First-principles data

With r2SCAN, we obtain for Mo1 Ru1 V2 [Fm-3m, no. 225] an a of 6.046 Å, a density of 8.985 g/cc, a ⟨dNN⟩ of 2.618 Å, a shortest Ru nearest-neighbour distance of 2.618 Å and a distance from Ru to its farthest first-shell neighbor of 2.618 Å.

With PBEsol, we obtain for wurtzite zinc monoxide [P6_3mc, no. 186] (ε_biax = +1.5% in the (0001) plane) an a of 3.280 Å, a c of 5.133 Å, a density of 5.652 g/cc, a ⟨dNN⟩ of 1.980 Å, a shortest Zn nearest-neighbour distance of 1.980 Å and a distance from Zn to its farthest first-shell neighbor of 1.987 Å. In the lab, unstrained ZnO (hexagonal, P63mc) shows a = 3.249, c = 5.205 Å. In the lab, unstrained ZnO (zincite, P63mc) shows a density of 5.68 g/cm³ (specific gravity).

With PBE+D3(BJ), we obtain for Mo3VS8 [Imm2] (+1.5% uniaxial strain along [001]) an a of 3.137 Å, a unit cell dimension b of 23.67 Å, a c of 5.538 Å, a density of 4.808 g/cc, a ⟨dNN⟩ of 2.376 Å and a shortest S nearest-neighbour distance of 2.338 Å.

Calculations on ordered Sn0.5Ge0.5 [I-4m2, no. 119] with PBEsol yield an a of 5.433 Å, a c of 3.064 Å, a density of 7.026 g/cc and a ⟨dNN⟩ of 2.823 Å.

With PBE, we obtain for Al4 Co6 Ta1 Ti1 [Pmm2, no. 25] (ε_biax = -0.5% in the (001) plane) an a of 2.933 Å, a unit cell dimension b of 5.791 Å, a c of 8.780 Å, a density of 7.685 g/cc, a ⟨dNN⟩ of 2.517 Å and a shortest Ta nearest-neighbour distance of 2.532 Å.

With PBE+U, we obtain for Cu1 Mn1 O4 P1 [Cmcm, no. 63] an a of 5.667 Å, a unit cell dimension b of 8.762 Å and a c of 6.328 Å.

Calculations on C1 Hf4 N3 [Pmmm, no. 47] with PBE yield an a of 3.234 Å, a unit cell dimension b of 4.550 Å, a c of 6.463 Å, a density of 13.41 g/cc and a ⟨dNN⟩ of 2.268 Å.

With PBE, we obtain for alpha-disodium disulfide (ε_biax = +2% in the (0001) plane) an a of 7.824 Å, a c of 5.351 Å, a density of 1.933 g/cc, a ⟨dNN⟩ of 2.545 Å, a shortest Na nearest-neighbour distance of 2.903 Å and a distance from Na to its farthest first-shell neighbor of 2.991 Å. Experiment gives unstrained NaS (α, Na2O2 type, P-62m) a density of 2.01 g/cm³. Experiment gives unstrained NaS (P-62m) a = 7.629, c = 5.394 Å (X-ray rotation and powder photographs).

With PBEsol, we obtain for Ba2SmCu3O7 [Pmmm] an a of 3.803 Å, a unit cell dimension b of 3.875 Å, a c of 11.53 Å, a density of 7.110 g/cc, a ⟨dNN⟩ of 2.073 Å and a shortest Sm nearest-neighbour distance of 2.395 Å. As measured, Ba2SmCu3O7 (Pmmm) has a = 3.85, b = 3.906, c = 11.734 Å (diffraction, on the paper's own axes).

Calculations on Ge3 Si11 [Imm2, no. 44] with PBEsol yield an a of 3.876 Å, a unit cell dimension b of 3.876 Å, a c of 38.31 Å, a density of 3.040 g/cc, a ⟨dNN⟩ of 2.367 Å and a shortest Si nearest-neighbour distance of 2.358 Å.

With PBE, we obtain for K1 La1 O6 Ti2 [Amm2, no. 38] an a of 7.860 Å, a unit cell dimension b of 5.586 Å, a c of 5.606 Å, a density of 4.989 g/cc and a ⟨dNN⟩ of 2.066 Å.

Calculations on Hf1 O4 V1 [P2_1/c, no. 14] (under uniaxial strain of +1.6% in the [010] direction) with PBEsol yield an a of 5.478 Å, a unit cell dimension b of 4.767 Å, a c of 5.497 Å, a density of 7.377 g/cc, a ⟨dNN⟩ of 1.938 Å and a shortest O nearest-neighbour distance of 1.903 Å.

With PBEsol, we obtain for Ti2NbCN2 [P-3m1] an a of 3.025 Å, a c of 7.501 Å, a density of 6.386 g/cc, a ⟨dNN⟩ of 2.138 Å, a shortest C nearest-neighbour distance of 2.132 Å and a distance from C to its farthest first-shell neighbor of 2.132 Å.

Calculations on Nb4 P8 Pd3 [P-4m2, no. 115] with PBE yield an a of 3.594 Å, a c of 17.88 Å, a density of 6.750 g/cc, a ⟨dNN⟩ of 2.513 Å, a shortest P nearest-neighbour distance of 2.390 Å and a distance from P to its farthest first-shell neighbor of 2.711 Å.

Calculations on Cs2 O3 Pb1 [Cmc2_1, no. 36] (P = 1 GPa) with PBEsol yield an a of 11.21 Å, a unit cell dimension b of 7.666 Å, a c of 6.048 Å, a density of 6.657 g/cc, a ⟨dNN⟩ of 2.373 Å and a shortest Cs nearest-neighbour distance of 2.893 Å. Experimentally, Cs2 O3 Pb1 (Cmc21) has a = 11.32, b = 7.84, c = 6.05 Å (on the paper's own axes).

Calculations on Al1 Ni1 Ru2 [Fm-3m, no. 225] (P = 6 GPa) with PBEsol yield an a of 5.817 Å, a density of 9.714 g/cc, a ⟨dNN⟩ of 2.519 Å, a shortest Ni nearest-neighbour distance of 2.519 Å, a distance from Ni to its farthest first-shell neighbor of 2.519 Å and a volumetric change of -2.281 %.

Calculations on Al1 Co2 Ir1 [Immm, no. 71] (under uniaxial strain of -1.5% in the [100] direction) with PBEsol yield an a of 2.790 Å, a unit cell dimension b of 4.121 Å, a c of 8.367 Å, a density of 11.64 g/cc, a ⟨dNN⟩ of 2.463 Å and a shortest Al nearest-neighbour distance of 2.455 Å.

With PBE, we obtain for ordered CdSe0.5S0.5 [Pmn2_1, no. 31] (ε_biax = +0.5% in the (001) plane) an a of 4.309 Å, a unit cell dimension b of 8.632 Å, a c of 6.014 Å, a density of 4.986 g/cc, a ⟨dNN⟩ of 2.600 Å and a shortest Se nearest-neighbour distance of 2.673 Å.

Calculations on Au1 Cu9 In2 [P3m1, no. 156] with PBE yield an a of 2.857 Å, a c of 25.16 Å, a density of 9.323 g/cc and a ⟨dNN⟩ of 2.619 Å.

With PBEsol, we obtain for As3 Bi1 Ga4 [Pmm2, no. 25] (P = 6 GPa) an a of 4.001 Å, a unit cell dimension b of 8.021 Å, a c of 5.670 Å, a density of 6.504 g/cc, a ⟨dNN⟩ of 2.423 Å and a shortest As nearest-neighbour distance of 2.381 Å.

Calculations on Ba2 O6 Sn1 Ti1 [Pmm2, no. 25] (ε_biax = +0.5% in the (010) plane) with PBEsol yield an a of 4.075 Å, a unit cell dimension b of 8.042 Å, a c of 4.123 Å, a density of 6.603 g/cc, a ⟨dNN⟩ of 2.136 Å and a shortest Sn nearest-neighbour distance of 2.037 Å.

With PBE+D3(BJ), we obtain for ordered In0.5Ga0.5S0.25Se0.75 [P3m1, no. 156] (ε_biax = +2.4% in the (0001) plane) an a of 3.943 Å, a c of 16.02 Å, a density of 4.913 g/cc, a ⟨dNN⟩ of 2.556 Å, a shortest S nearest-neighbour distance of 2.451 Å and a distance from S to its farthest first-shell neighbor of 2.451 Å.

With PBE, we obtain for CaF2 [Fm-3m] an a of 5.510 Å, a density of 3.101 g/cc and a ⟨dNN⟩ of 2.386 Å. When it is measured, a = 5.45 Å and the density is 3190 kg/m³, or 3.19 g/cm³ (fluorite, 298 K).

Calculations on ordered W0.75Mo0.25Te2 [Pmm2, no. 25] with PBE+D3(BJ) yield an a of 3.498 Å, a unit cell dimension b of 13.72 Å, a c of 6.061 Å, a density of 9.524 g/cc and a ⟨dNN⟩ of 2.721 Å.